First-principles data

MS0 run on MgO2 [Pa-3] finished: calculated largest gap near E_F = 5.363 eV, calculated energy gap between occupied and unoccupied states = 5.363 eV; vs measured: MgO2 (Pa-3): optical gap = 4.41 eV (nanostructure, UV-Vis absorption)
r2SCAN run on HgSb₂Se₂Cl₂ [C2/m] finished: bulk elastic modulus = 15 GPa
optPBE-vdW run on NiMg₅O₆ [C2/m] finished: highest spin moment of any atom = 1.537 μ_B
PBEsol run on Cd₃S₂Te [Imm2], (0 1 0) slab, 6.4-Å-thick slab finished: CBM depth below vacuum = 4.04 eV
HSE06 run on GeSi₈C [Imm2], neutral Ge interstitial (Geᵢ), supercell size: 50 atoms, reference: pure elements (remark: doubtful: it includes the strain energy of another functional's geometry) finished: formation enthalpy = -1.15 eV
SOGGA11 run on Ge₆SiC [R3m], neutral Si vacancy (V_Si), calculated in a cell of 32 atoms finished: average DOS within approximately ±0.4 eV of the Fermi level = 0.158 states/eV per atom
r2SCAN+D3(BJ) run on Ag2HfCl6 [P-31m], sheet, 1 layer finished: ΔH_f = -1.43 eV per atom
r2SCAN run on In₅CuPd₆ [C2/m], neutral Pd vacancy (V_Pd) (next to 2 Cu, 6 In and 6 Pd), supercell size: 24 atoms, reference: pure elements finished: formation enthalpy = 0.87 eV
HSE06 run on thortveitite-type Sc₂Ge₂O₇, Ti-on-Ge substitution (Ti_Ge), 1-in-6 replacement finished: substitution energy E_sub = -4.43 eV
r2SCAN+D3(BJ) run on Ti₃Se₂S₃Te [P1] finished: ΔH_f = -1.36 eV per atom
TM run on Ag₂ScSr [P4/mmm] finished: average DOS within approximately ±0.4 eV of the Fermi level = 0.813 states/eV per atom
r2SCAN run on Sc₂SrO₄ [Cmcm], Y-on-Sr substitution (Y_Sr), 1-in-6 replacement finished: calculated largest gap near E_F = 3.208 eV, calculated energy gap between occupied and unoccupied states = 0.000 eV
HSE06 run on In2GaAl3Sb6 [P1], neutral In vacancy, 36-atom cell, from the pure elements (remark: doubtful: it includes the strain energy of another functional's geometry) finished: formation enthalpy = 3.45 eV
optB88-vdW run on Al₃Pt₂Sr₂ [C2/m], (1 0 0) slab, 14.6-Å-thick slab finished: WF = 3.24 eV
HISS run on W₂VNb [F-43m] finished: average DOS within approximately ±0.4 eV of the Fermi level = 0.733 states/eV per atom
PET-OMAD-S (machine-learned potential) run on MoTa₃ [I4/mmm], (1 0 0) slab, 11.5-Å-thick slab finished: surface formation energy = 2.66 J m-2